Simulation summary

BiSbTe3 [R3m], nanosheet, 2 layers / PBE+D3(BJ) (remark: doubtful) / electron affinity: 4.31 eV
AlAs [Pa-3], (001) surface, 13.9 Å film / HSE06@PBE / electron affinity: 3.92 eV [expt.: AlAs (zincblende, F-43m): electron affinity 3.5 eV (298 K)]
antimony(III) sulfide (Sb2S3) [C2/m], nanosheet, 3 layers / RPBE+D3 (remark: doubtful) / electron affinity: 4.61 eV
YScInN3 (yttrium scandium indium nitride), film with its surfaces parallel to the (010) planes, about 7 Å thick (on the ordered crystal's own axes), with Ga for the outermost Y / DFT-HSE06 / electron affinity: 3.88 eV
CaPbF4 (calcium lead fluoride) [P21/m], (010) surface plane, 3.8 Å film / DFT-PBEsol / electron affinity: 1.96 eV
rock-salt strontia [Fm-3m], (110) surface plane, 9.1 Å film / DFT-r2SCAN / electron affinity: 1.08 eV [expt.: SrO (Fm-3m): electron affinity 1 eV]
Al4PAs2Sb [Cm], (010) surface plane, 8.1 Å film / optB88-vdW / electron affinity: 4.05 eV
MgZn2Te3 (magnesium zinc telluride), film with its surfaces parallel to the (100) planes, about 11 Å thick ({110} on the underlying cubic axes) / DFT (LDA) / electron affinity: 3.42 eV
SiGeC2 [P-4m2], (100) surface plane, 11.0 Å film, hydrogen-capped / DFT-PBEsol / electron affinity: 2.94 eV
BiSb3Te6 [Cm], nanosheet, 1 layer / PBE+D3(BJ) / electron affinity: 4.22 eV
lutetium trifluoride (LuF3) [P-3m1], (11-20) surface plane, 7.7 Å film / DFT-PBEsol / electron affinity: 2.11 eV
GaAl2N3 (gallium aluminum nitride) [P3m1], (11-20) surface plane, 4.7 Å film / HSE06@PBE / electron affinity: 3.50 eV
CdF2, (111) film, about 10 Å thick, with H for the outermost F / DFT-PBE / electron affinity: 3.39 eV
wurtzite magnesia [P63mc], (11-20) surface plane, 9.9 Å film / DFT-PBEsol / electron affinity: 2.58 eV [expt.: MgO (Fm-3m): electron affinity 1 eV]
greenockite (cadmium(II) sulfide), (11-20) surface plane, 4.1 Å film / DFT-r2SCAN / electron affinity: 3.65 eV [expt.: CdS (P63mc): electron affinity 4.8 eV (single crystal, photoemission)]
calcium nitride hydride (Ca2NH) [P-3m1], (10-10) surface plane, 12.0 Å film / HSE06@PBE / electron affinity: 1.29 eV